Simulation summary

InGa3AsBi3 (Amm2) (+1% biaxial strain in the (001) plane) was studied in r²SCAN, where its volume equals 31.4 Å³/atom.
TaVSn2 (I4mm) (under an applied pressure of 3 GPa) was studied in PET-OMAD-S (machine-learned potential), where its volume equals 19.9 Å³/atom.
ordered RhCd0.5Zn1.5 (Cmmm) was studied in GGA-PBEsol, where its volume equals 14.2 Å³/atom.
K4PtP2S8 (P-1) was studied in r²SCAN+rVV10, where its volume equals 25.4 Å³/atom.
Within optB86b-vdW, In4S3 (R-3m) is found to have a volume of 23.9 Å³/atom.
3C-SiC was studied in GGA-PBEsol, where its volume equals 10.3 Å³/atom. As measured, it has a volume of 10.35 Å³/atom (diffraction).
Sn2S3Te (Pmn21) was studied in r²SCAN+rVV10, where its volume equals 25.9 Å³/atom.
Within HSE, Ir2CdAl (P4/mmm) is found to have a volume of 14.9 Å³/atom.